Simulation summary

We ran r2SCAN on TiNbMo2 in C2/m and found that its volume per atom is 16.3 Å³/atom.

We ran BLYP on MgCo6Si4Ge2 in P3m1 (biaxially strained by -1% in the (0001) plane) and found that its near-Fermi-level density of states (DOS, window half-width ≈ 0.4 eV) is 0.491 states/eV per atom.

In the lab, unstrained SnF2 (P212121) shows a volume of 18.11 Å³/atom (diffraction). When gamma-SnF2 in P41212 (uniaxial strain ε = +1.5% along [001]) is calculated with PBEsol, the volume per atom is 17.5 Å³/atom.

When cubic SrTiO3 is calculated with PBE (remark: doubtful), the harmonic mean of the directional hole effective masses is 1.185 m_e.

We ran r2SCAN on RbZn2BO3H2 in R32 and found that its calculated band gap E_g is 4.70 eV.

When MgHf2O5 in Cmcm (+2.25% uniaxial strain along [001], other dimensions held) is calculated with PBEsol (remark: doubtful), the harmonic mean of the directional hole effective masses is 1.066 m_e and the ΔE vs. the undeformed cell is 4.740 meV/atom.

When CaNi2Si2 in I4/mmm (external pressure of 6 GPa) is calculated with PBE, the near-Fermi-level density of states (DOS, window half-width ≈ 0.2 eV) is 0.593 states/eV per atom.

We ran PBEsol on SnGeSi2O8 in Cmm2 (biaxially strained by +0.8% in the (100) plane) and found that its distance from tin to the furthest atom in its first coordination sphere is 2.042 angstrom and its relative change in the (100) interplanar spacing is -0.316 %.

We ran PBEsol on Ba2PbSnO6 in P4/mmm (uniaxial strain ε = -0.5% along [110]) and found that its ΔE vs. the undeformed cell is 0.319 meV/atom and its uniaxial stress σ (positive in tension) is -1.147 GPa.

When a sheet of ReSTe is calculated with PBE, the near-Fermi-level density of states (DOS, window half-width ≈ 0.2 eV) is 0.868 states/eV per atom.

We ran Stillinger-Weber (force field) on ZnHgSSe in Pmm2 (biaxially strained by -3% in the (001) plane) and found that its volume per atom is 23.3 Å³/atom.

We ran PBEsol on SnGe in F-43m (remark: without LO-TO splitting) and found that its ω_max(Γ) is 230 cm-1.

When Cd3SeTe2 in P3m1 (ordered P3m1 structure with 33% unlike-atom pairs) is calculated with PBE, the ΔH_f is -0.49 eV atom⁻¹.

When TiNiAl2 in P3m1 is calculated with EAM (force field) (remark: without LO-TO splitting), the ω_max(Γ) is 293 cm-1.

We ran optB88-vdW on Ti3Mn3InSb in Amm2 (biaxially strained by +2.4% in the (001) plane) (remark: doubtful) and found that its near-Fermi-level density of states (DOS, window half-width ≈ 0.2 eV) is 0.856 states/eV per atom, its spin polarisation of the electronic states near the Fermi level is -17.69 % and its highest spin moment of any atom is 2.531 μB.

When ReFeB8 in C2/m is calculated with PET-OMat-S (machine-learned potential), the frequency of the lowest Γ-point optical mode (negative values denote imaginary frequencies) is 174.2 cm-1.

When cinnabar-type CdTe in P3121 (biaxially strained by +1.5% in the (10-10) plane) is calculated with PBE, the ΔE vs. the undeformed cell is 2.642 meV/atom and the ⟨σ_∥⟩ (tension positive) is 0.928 GPa.

We ran CHGNet 0.3.0 (machine-learned potential) on InGa2As3 in I-4m2 (+0.8% biaxial strain in the (001) plane) and found that its volume per atom is 25.8 Å³/atom.

In experiments on unstrained FeCl2 (R-3m), the saturation moment per atom is 1.467 μB (single crystal, in a saturating field, 4.2 K, saturation magnetisation above the metamagnetic transition). We ran PBEsol on FeCl2 in C2/m (biaxially strained by -3% in the (001) plane) (remark: not the ground state) and found that its net magnetic moment μ is 0.00 μB/atom.

We ran LDA on GeSi9C2 in Pm (+2% uniaxial strain along [100]) and found that its near-Fermi-level density of states (DOS, window half-width ≈ 0.4 eV) is 0.110 states/eV per atom.

When BAlP2 in P3m1 is calculated with GW (G₀W₀@PBEsol), the calculated band gap E_g is 1.16 eV.

When In2GaP2Sb in I4mm is calculated with LDA, the near-Fermi-level density of states (DOS, window half-width ≈ 0.2 eV) is 0.506 states/eV per atom.

When B3N2As in C2/m is calculated with GFN1-xTB (tight binding), the calculated band gap E_g is 0.00 eV.

In experiments on LaCo2As2 (I4/mmm), the net moment is 0.176 μB/atom (with 1.98 Co atoms per formula unit, at 10 K, from the magnetisation in a field, on a polycrystal). We ran r2SCAN on LaCo2As2 in I4/mmm and found that its net magnetic moment μ is 0.38 μB/atom.

We ran PBE on FeCoGa2 in P4/mmm and found that its near-Fermi-level density of states (DOS, window half-width ≈ 0.2 eV) is 0.726 states/eV per atom, its avg. Fermi velocity v_F is 2.733 10⁵ m/s, its spin polarisation of the electronic states near the Fermi level is -52.33 % and its highest spin moment of any atom is 0.493 μB.

We ran PET-OMat-S (machine-learned potential) on HfNbC2 in P4/mmm and found that its ΔH_f is -0.78 eV atom⁻¹.

We ran PET-OMat-S (machine-learned potential) on Zn4Te2SSe in P1 and found that its volume per atom is 25.6 Å³/atom.

When RbSnI3 in Pm-3m is calculated with SevenNet-0 (machine-learned potential), the ΔH_f is -1.03 eV atom⁻¹.

We ran r2SCAN on pyrite-type PtP2 in Pa-3 (+3% biaxial strain in the (001) plane) (remark: doubtful) and found that its harmonic mean of the directional hole effective masses is 0.230 m_e.

We ran HSE06 on In2BAlN4 in I-4 (biaxially strained by -1% in the (001) plane) and found that its calculated smallest direct gap is 2.760 eV.

When ordered Ge0.375Si0.625 in Cmm2 (uniaxial strain ε = -0.8% along [010]) is calculated with r2SCAN, the distance from silicon to the furthest atom in its first coordination sphere is 2.396 angstrom and the avg. transverse strain ε_T is 0.153 %.

When TaNbS3Se in P3m1 (biaxially strained by +1.6% in the (0001) plane) is calculated with PBE+D3(BJ), the near-Fermi-level density of states (DOS, window half-width ≈ 0.2 eV) is 0.860 states/eV per atom, the ΔE vs. the undeformed cell is 6.723 meV/atom and the ⟨σ_∥⟩ (tension positive) is 3.554 GPa.